First-principles data

Crystal & Space group & Case & measured & Functional & Bulk modulus B_0 [GPa] \\
\hline
CrOCl & Pmmn & - & bulk modulus = 29 GPa (orthorhombic FeOCl-type layered ambient phase, single crystal, single-crystal x-ray diffraction in diamond anvil cell) & PBE+D3 & 41 \\
cubic perovskite CaRbF3 & - & - & bulk modulus = 50 GPa (295 K, high-pressure neutron powder diffraction) & PBE+D3 & 50 \\
rutile-type FeF2 & - & - & bulk modulus = 100 GPa (rutile, single crystal, 298 K, isothermal, K' fixed at 4.65, X-ray diffraction compression) & BLYP & 90 \\
zinc-blende AlP & F-43m & based on the r2SCAN crystal structure & bulk modulus = 95 GPa & RPA & 91 \\
bunsenite (NiO) & - & - & bulk modulus = 199 GPa (halite, static compression) & PBE & 194 \\
MgBaF4 & Cmc21 & - & bulk modulus = 60.65 GPa (orthorhombic, 293 K, adiabatic, Hill average of measured single-crystal constants, ultrasonic pulse) & B3LYP, Reuss's bound, as under hydrostatic pressure & 57 \\
hauerite (MnS2) & Pa-3 & - & bulk modulus = 76 GPa (hauerite, powder, isothermal, static compression) & r2SCAN & 66 \\
B1 LiBr & - & - & bulk modulus = 23.8 GPa (NaCl structure, 298 K, adiabatic) & HSEsol & 29 \\
rhombohedral Sb & - & - & bulk modulus = 38 GPa (adiabatic, ultrasonics) & PBE0, Reuss's bound, as under hydrostatic pressure & 31 \\
clinopyroxene MgCaSi2O6 & - & - & bulk modulus = 109 GPa (diopside, isothermal, P-V-T X-ray diffraction) & vdW-DF-cx & 110 \\
alpha-Sr3P2O8 & R-3m & - & bulk modulus = 89.5 GPa (powder, room-temperature synchrotron XRD in multianvil press to 20 GPa) & PBE & 81 \\
Ca3Ga3TaSi2O14 & P321 & - & - & PBEsol & 108 \\
ferroelectric NaNO2 & - & - & bulk modulus = 21.9 GPa (single crystal, X-ray diffraction in a diamond anvil cell) & HSE06+D3, Reuss's bound, as under hydrostatic pressure & 30 \\
orthorhombic GaLaO3 & - & - & bulk modulus = 165 GPa (second-order Birch-Murnaghan fit to published V-P data) & optB88-vdW, under hydrostatic pressure & 160 \\
Fe4PrP12 & Im-3 & - & - & revPBE+D3 & 179 \\
YAB (YAl3B4O12) & R32 & - & - & revPBE & 176 \\